First-principles data

At the GGA-PBE level, Sr₃Ni₂As₄ in C2/c shows an a-axis lattice constant of 8.779 angstrom, a cell length b of 17.47 angstrom, a c of 6.457 angstrom and a conventional unit-cell parameter β of 112.3 °.
At the r²SCAN level, beta-cristobalite silica in Fd-3m shows a volume of 16.9 Å3/atom. Measurements on it find a volume of 15.04 Å³/atom (diffraction).
At the SevenNet-l3i5 (machine-learned potential) level, CsBiF₄ in R-3m shows a volume of 20.4 Å3/atom.
At the GGA-PBEsol level, ordered CoSi₀.₅Ge₀.₅ in Pmc2₁ shows a calculated E_gap of 0.00 eV.
According to LDA+SOC, 2H-tungsten diselenide has a minimum optical phonon frequency ω_min at the Γ point (imaginary modes negative) of 24.77 1/cm.
According to HSE06@PBE, Sr2ZrSnO6 in Fm-3m has a calculated minimum direct energy gap of 5.995 eV.
At the HSE06@PBE level, germanium nitride (Ge₃N₄) in I-43d shows a calculated E_gap of 3.32 eV.
According to MACE-MPA-0 (machine-learned potential), D019 trititanium aluminide (-2.25% biaxial strain parallel to (0001)) has a minimum optical phonon frequency ω_min at the Γ point (imaginary modes negative) of 126.2 1/cm.